First-principles data

PBE+D3 run on β-Si3N4 finished: volume = 11 Å³/atom [measured: volume 10.39 Å³/atom (200 K, diffraction)]
PBE+D3(BJ) run on hexagonal MoSeTe (space group P-6m2, no. 187), +2% biaxial strain in the (0001) plane finished: volume = 23 Å³/atom
HSE06@PBE run on trigonal SnGe2SeTe2 (space group P3m1, no. 156), +1.5% biaxial strain in the (0001) plane, other dimensions held finished: calculated minimum direct band gap = 0.587 eV
PW91 run on tetragonal MnNi6Pt (space group P4/mmm, no. 123) (remark: doubtful) finished: density of electronic states g(E) within roughly 0.2 eV on either side of the Fermi level = 1.526 states/eV per atom, spin polarisation of the electronic states near the Fermi level = -29.76 %, largest local spin magnetic moment μ_spin = 3.043 Bohr magnetons
DFT-PBEsol run on monoclinic Pb3Zn2SeTe4 (space group C2/m, no. 12) finished: volume = 30 Å³/atom
DFT-PBEsol run on orthorhombic CuAgCr2Ti2S8 (space group Imm2, no. 44), +1% uniaxial strain along [100] finished: total magnetic moment per atom = 0.4 μB per atom
DFT-PBEsol run on trigonal Ga2Al4NAs5 (space group P3m1, no. 156) finished: density = 4.220 g cm⁻³, mean nearest-neighbor separation = 2.316 Å, cell length a = 3.894 Å, cell parameter along the c axis = 19.06 Å, average distance from the As site to its 4 nearest neighbors = 2.427 Å
MACE-MPA-0 (machine-learned potential) run on HfZr2SnO8 (space group Amm2) finished: volume = 12 Å³/atom
EAM (force field) run on L1₂-ordered AgPt3, -4.5% uniaxial strain along [001] finished: volume = 15 Å³/atom [measured: unstrained AgPt3 (Pm-3m): volume 14.83 Å³/atom (diffraction)]
DFT-PBEsol run on monoclinic Al4SnO8 (space group C2/m, no. 12) finished: heat of formation = -2.7 eV atom⁻¹
DFT-PBEsol run on trigonal CdBe2N2 (space group P-3m1, no. 164), on the lattice of MgBe2N2 (remark: without LO-TO splitting) finished: top zone-centre optical mode = 907 cm-1
DFT-PBE run on hexagonal LaPd2 (space group P6/mmm, no. 191), -1% biaxial strain in the (0001) plane finished: density of electronic states g(E) within roughly 0.2 eV on either side of the Fermi level = 0.614 states/eV per atom, average vF = 4.258 10⁵ m/s, average in-plane stress (tensile positive) = -1.954 GPa
revTPSS run on tetragonal BaCaSn2O6 (space group P4/mmm, no. 123) finished: me* = 0.19 m_0
DFT-PBE run on orthorhombic In2Al2AsPSb2 (space group Pmm2, no. 25) finished: cell length a = 4.301 Å, b = 4.362 Å, cell parameter along the c axis = 12.28 Å, density = 4.564 g cm⁻³, mean nearest-neighbor separation = 2.584 Å, smallest first-neighbour distance of indium = 2.625 Å
DFT-r2SCAN run on cubic HfZr3S8 (space group P-43m, no. 215) finished: volume = 21 Å³/atom
DFT-PBE run on trigonal AlBN2 (space group P3m1, no. 156) finished: volume = 8 Å³/atom